Computed values

Task: estimate the PBEsol result for CdZnS2 (space group P-4m2) (on the lattice of CdZnSe2) (remark: without LO-TO splitting).
Answer: top zone-centre optical mode 252 cm⁻¹

Experimentally, Cu2HgI4 (I-42m) has a band gap of 1.96 eV (film, optical measurement).
Task: estimate the HSE06 result for beta-Cu$_{2}$HgI$_{4}$ ([110] axis strained uniaxially by -2.4%).
Answer: theoretical band gap 1.60 eV

Q: What does PBEsol give for monoclinic ordered Sn$_{0.5}$Ge$_{0.5}$Si$_{2}$N$_{4}$ (space group Pm) (-2% (001) biaxial strain)?
A: The electron effective mass is 0.47 m_e.

Experimentally, LaAlO3 (perovskite, R-3c) has a formation enthalpy of -1801.6 kJ/mol (298 K).
Task: estimate the PBEsol result for cubic LaAlO$_{3}$.
Answer: formation energy per atom -3.45 eV per atom

Q: What does PET-OMat-S (machine-learned potential) give for Co2Al13Pb (space group Amm2)?
A: The formation energy per atom is 0.07 eV per atom.

Task: estimate the r2SCAN result for rhombohedral ordered Sn$_{0.5}$Ge$_{0.5}$ (space group R-3m) (+2% (0001) biaxial strain).
Answer: cell parameter a 4.420 angstrom, unit cell dimension c 21.29 angstrom, density 5.294 g/cm³, ⟨d$_{NN}$⟩ 2.650 angstrom, distance from tin to the closest atom in its first coordination shell 2.654 angstrom and longest Sn–X distance (X = first-shell neighbor) 2.775 angstrom

Task: estimate the PBEsol result for orthorhombic CuIn$_{2}$ (space group Amm2) (at 0.5 GPa).
Answer: cell parameter a 4.204 angstrom, lattice parameter b 3.055 angstrom, unit cell dimension c 19.87 angstrom, density 7.631 g/cm³, ⟨d$_{NN}$⟩ 2.735 angstrom and distance from indium to the closest atom in its first coordination shell 2.605 angstrom

Task: estimate the MACE-MPA-0 (machine-learned potential) result for TaNb6N7 (space group P-6m2).
Answer: volume per atom 10.9 Å³ per atom

Q: What does PBE give for tetragonal ordered Na$_{0.5}$Li$_{0.5}$BO$_{2}$ (space group I-4) (I-4-type order, 33% pairs of dissimilar atoms)?
A: The density is 2.953 g/cm³, the ⟨d$_{NN}$⟩ is 1.656 angstrom, the cell parameter a is 4.476 angstrom and the unit cell dimension c is 19.45 angstrom.

Task: estimate the optB88-vdW result for monoclinic ZrNb$_{5}$N$_{6}$ (space group C2/m).
Answer: theoretical band gap 0.00 eV

Q: What does AM05 give for cubic ordered ZnS$_{0.5}$Se$_{0.5}$ (space group F-43m)?
A: The relative energy E$_{rel}$ (reference: P-4m2 ordering) is 2.791 meV atom⁻¹.

Task: estimate the PBEsol result for monoclinic Li$_{4}$NbCu$_{3}$O$_{8}$ (space group C2/m) (+3% (001) biaxial strain).
Answer: volume per atom 9.8 Å³ per atom